DFT results

BEEF-vdW run on cubic perovskite BaNbO3 in Pm-3m finished: volume = 14.1 Å³ per atom; vs experimental value: volume 13.18 Å³/atom (diffraction)